First-principles data

LaMnAu2 [P4/mmm], biaxial ε_∥ = -1%, (001) plane
functional: revPBE
calculated E_g: 0.00 eV

LiFePO4 [I-4], ↑↓↑↓ spin stacking of (101) planes
functional: GGA-PBEsol
calculated E_g: 0.17 eV

Mo2SeTe3 [P3m1], at a pressure of 4 GPa
functional: PBE0@PBE
calculated E_g: 1.35 eV

Ir2Pd2GeSi3 [Pm]
functional: PW91
calculated E_g: 0.00 eV

Sn3GeO4 [Cm], at 8 GPa
functional: HSE06@PBE
calculated E_g: 1.63 eV

Ni4PtGe3 [Pm]
functional: GGA-PBEsol
calculated E_g: 0.00 eV

CdIn2SiO6 [P-6m2], on the lattice of CdIn2GeO6
functional: HSE
calculated E_g: 0.00 eV

galena (PbS), [001]–[110] shear strain: +3.6%
functional: HSE06@PBE
calculated E_g: 0.61 eV
observed: unstrained PbS (Fm-3m): band gap = 0.41 eV (direct)

rock-salt LiCl [Fm-3m], -2% biaxial strain in the (110) plane
functional: GW (G0W0@PBE)
calculated E_g: 9.27 eV
observed: unstrained LiCl (NaCl structure, Fm-3m): band gap = 9.4 eV

NiSi [Pmmn]
functional: GGA-PBEsol
calculated E_g: 0.00 eV
observed: NiSi (Pnma): band gap = 0 eV (a metal, no gap)

Ge2HfTiO6 [Fm-3m]
functional: HSE
calculated E_g: 2.93 eV

ZrTi2Mo2N5 [C2/m]
functional: r²SCAN
calculated E_g: 0.00 eV

AgLiCl2 [R-3m]
functional: PBE+D3
calculated E_g: 2.65 eV

YTaO4 [P-4m2]
functional: GGA-PBEsol
calculated E_g: 2.32 eV
observed: YTaO4 (phase not stated): optical gap = 5.2 eV (luminescence excitation spectrum)

LaScO3 [P3m1]
functional: GW (G0W0@PBE)
calculated E_g: 5.35 eV
observed: LaScO3 (Pnma): band gap = 6.0 eV (onset of optical conductivity)

TaRuPtCo [Pmmm], at a pressure of 7.5 GPa
functional: WC
calculated E_g: 0.00 eV

Ru4Ge3Si [R3], -1.5% biaxial strain in the (0001) plane, other dimensions held
functional: PBE0@PBE
remark: doubtful: the step to a band edge, which was taken from another method's bands, may not hold here
calculated E_g: 0.76 eV

Sc2GaAlO6 [Cm]
functional: PBE0
calculated E_g: 6.06 eV

Cs2Pb2Cl3Br3 [P-4m2], +2% biaxial strain in the (001) plane, other dimensions held
functional: optB88-vdW
calculated E_g: 1.84 eV
observed: unstrained CsPbBr1.5Cl1.5 (alloy, Pnma): band gap = 2.72 eV

Cu3Al3N2F6 [P-4m2], at a pressure of 8 GPa
functional: LDA
remark: doubtful: the gap is so narrow that the bands may be crossed or inverted
calculated E_g: 0.04 eV

AlN [F-43m]
functional: GGA-PBE
calculated E_g: 3.31 eV
observed: band gap = 5.34 eV (zinc blende, indirect)

Na2O [Pn-3m]
functional: revPBE
calculated E_g: 0.78 eV

Ag3Au3Sn2 [R3m]
functional: revPBE
calculated E_g: 0.00 eV

Cu3PS4 [Pm], +1.6% biaxial strain in the (001) plane
functional: rVV10
calculated E_g: 0.00 eV